1. AgTi3N (Pm-3m, no. 221): r²SCAN current spin polarization P (majority minus minority) 0.00 %, lowest Drude plasma frequency in any crystal direction 2.49 eV, intraband plasma frequency maximised over crystal directions 2.49 eV, product of bulk resistivity and electron mean free path 22.4 10⁻¹⁶ Ω m², ρ_0λ along the optimal transport axis 22.4 10⁻¹⁶ Ω m², highest ρλ among the transport axes 22.4 10⁻¹⁶ Ω m²
2. PtPbS (P213, no. 198): r²SCAN elastic shear modulus 54 GPa, modulus of elasticity in tension 140 GPa
3. PtSnSe (Pca21): HSE06, on the structure from r2SCAN+rVV10 electronic contribution to the relative permittivity at the HSE06 level 18.48
4. Pd2Tb2O7 (Fd-3m, no. 227): HSE06 volume 12 Å³ per atom
5. MoTiGdO6 (Pna21, no. 33): r2SCAN+U bulk modulus B 180 GPa
6. Mo2WGaLiO8 (Cmc21, no. 36): HSE06 ΔE_f -2.0 eV/atom
7. ScCuPbS3 (Cmcm, no. 63), temperature: 900, bands: hse06, carriers: electrons, doping: 19: perturbation theory (r2SCAN) AMSET input high-frequency relative permittivity 10.1
8. La3YCr4O16 (P1): r2SCAN+U (remark: the magnetic order is undecided) maximum local magnetic moment 0.76 μ_B, saturation magnetization 0.00 T, energetic preference for ferromagnetism over the lowest-lying alternative ordering -1 meV per magnetic atom
9. Si13As9 (C2/m, no. 12): r²SCAN volume 26 Å³ per atom
10. SnCo2Fe5 (R-3m, no. 166): r²SCAN maximum local magnetic moment 3.01 μ_B, saturation magnetization 1.92 T, absolute DOS spin polarization at E_F 28 %, energetic preference for ferromagnetism over the lowest-lying alternative ordering 48 meV per magnetic atom
11. Sc7B8O3 (P-6m2): r²SCAN volume 10 Å³ per atom
12. sulvanite-type VCu3Se4, temperature: 300, grain: 50: Boltzmann equation in r2SCAN+rVV10 directionally averaged lattice thermal conductivity κ_L at 300 K from the r2SCAN phonon BTE 7.74 W m-1 K-1, lattice contribution to the thermal conductivity along the least conducting axis at 300 K, calculated by solving the BTE with the r²SCAN functional 7.74 W m-1 K-1, lattice thermal conductivity anisotropy ratio κ_max/κ_min at 300 K (BTE, r2SCAN) 1.00, mean ratio of phonon line width to phonon frequency at 300 K (DFT-BTE, r2SCAN) 1.25 %, proportion of κ_L due to wave-like phonon tunnelling at 300 K (Boltzmann equation, r2SCAN) 0.89 %, direction-averaged lattice thermal conductivity κ_L for 50 nm grains at 300 K from dispersion-corrected r2SCAN 2.7 W m-1 K-1 [expt.: thermal conductivity = 4.27 W/(m K) (295 K, laser flash)]
13. CuTbO3 (Pnma, no. 62): r2SCAN+U elastic shear modulus 85 GPa, modulus of elasticity in tension 221 GPa
14. SnAuLa (F-43m, no. 216): r²SCAN ρ_calc 8.93 g/cc, energy above the lowest-energy combination of other phases -77 meV per atom, E_coh per atom 4.49 eV/atom
15. Ti6CN5 (C2/m, no. 12): r²SCAN r2SCAN electron-phonon resistivity at 300 K in the lowest-resistivity direction 16.94 μΩ-cm
16. MgPt3O6 (Cmmm): r²SCAN ρ_calc 10.46 g/cc, energy above the lowest-energy combination of other phases -42 meV per atom, E_coh per atom 4.71 eV/atom
17. Y3N2S (P-3m1, no. 164): r²SCAN elastic shear modulus 96 GPa, modulus of elasticity in tension 234 GPa
18. Pd2Li2H3 (P4/mmm, no. 123): r²SCAN total magnetic moment per atom 0.0 Bohr magnetons per atom
19. Li4Fe2Cr3V3O16 (Cm): r2SCAN+U volume 10 Å³ per atom
20. RuTiYO6 (C2/m, no. 12): r²SCAN total magnetic moment per atom 0.0 Bohr magnetons per atom
21. ZnCdPrKS4 (P3m1, no. 156), carriers: electrons: a model fitted to full electron-phonon transport (PBEsol, on bands fitted to HSE06's) optimized power factor S²σ for electron doping (directional mean, model calibrated on full matrix elements) 5.7 μW/(cm K²)
22. Be2PN3 (Cc): r²SCAN calculated direct gap E_g^dir 4.23 eV
23. SnZr3O (Cmcm, no. 63): r²SCAN ρ_calc 7.45 g/cc, energy above the lowest-energy combination of other phases 98 meV per atom, E_coh per atom 6.05 eV/atom, DOS(E_F) 0.56 per eV per atom
24. SrN2H6Te (C2/c, no. 15): DD-RSH-CAM with spin-orbit coupling calculated excess of the smallest direct bandgap over the fundamental bandgap at the DD-RSH-CAM level 0.00 eV